Simulation summary

wolframite-type NiMoO4 (P2/c) by mTASK → net spin moment 0.3 μB/atom
Ba₂SrRuS₆ (I4/m), at 4.5 GPa by DFT-r2SCAN → net spin moment 0.0 μB/atom
La₂MnPt₃As₄ (P4̄m2), opposite spins on successive (100) layers by DFT-r2SCAN → net spin moment 0.0 μB/atom
MnFePb2 (P4/mmm) by DFT (LDA) → net spin moment 1.6 μB/atom
U₂N₂Te (I4/mmm), strained +3.6% in shear between [100] and [001] by BEEF-vdW → net spin moment 0.8 μB/atom
triple perovskite barium nickel niobate, -2.25% strain applied along the [112̄0] axis by DFT-HSE06 → net spin moment 0.1 μB/atom [experiment: unstrained Ba3NiNb2O9 (P-3m1): saturation moment per atom = 0.1467 μB (polycrystal, in a saturating field, 1.4 K, high-field DC magnetization)]
Pb₃Mn₅S₈ (P3m1) by DFT-HSE06 (remark: not the ground state) → net spin moment 1.6 μB/atom
RbFeCl₃ (Pm3̄m), +0.75% strain applied along the [001] axis by LDA+U → net spin moment 0.0 μB/atom
Mn₄FeNi₃ (Pmmm) by DFT-PBEsol → net spin moment 2.1 μB/atom
MnOs₄Co₂Pd (I4/mmm) by HSEsol (remark: doubtful: it relaxed to a cell whose proportions differ from the given one's by over 8%) → net spin moment 1.0 μB/atom
Fe3Pb2 (R-3m) by DFT-PBEsol → net spin moment 1.3 μB/atom
Ni₄S (I4̄2m), same cell size and shape as Pd₄S by HISS → net spin moment 0.5 μB/atom
Cr₃Fe (Cmcm), (001) plane strained biaxially by -2.4%, remaining dimensions unchanged by MVS (remark: doubtful) → net spin moment 0.7 μB/atom
Ba₂FeBiO₆ (Fm3̄m) by MS-B86bl (remark: not the ground state) → net spin moment 0.3 μB/atom
Fe₃CoPdNi (P4mm) by DFT-PBEsol → net spin moment 1.8 μB/atom
cesium cobalt trichloride (P6₃/mmc) by HSE03 → net spin moment 0.6 μB/atom
KFeHf₂O₆ (Amm2) by WC (remark: not the ground state) → net spin moment 0.5 μB/atom
Ho2CN2O2 (P-3m1) by DFT-r2SCAN → net spin moment 1.1 μB/atom
FeRuZn6 (Cmcm) by DFT-PBEsol → net spin moment 0.0 μB/atom
LaErLi₂Si₂ (P3̄m1), same cell size and shape as LaErCu₂Si₂ by DFT-HSE06 → net spin moment 0.5 μB/atom
RbCoF3 (P-3m1) by PBE+U → net spin moment 0.4 μB/atom
CoNi₆AgAl₈ (Cmmm) by optB88-vdW → net spin moment 0.0 μB/atom
HfMn₂Ni₉ (P4/mmm), -0.75% strain applied along the [100] axis by DFT-PBEsol → net spin moment 0.7 μB/atom
RuTi₂O₆ (P312), (0001) biaxial strain, ε = +1.5% by DFT-r2SCAN → net spin moment 0.2 μB/atom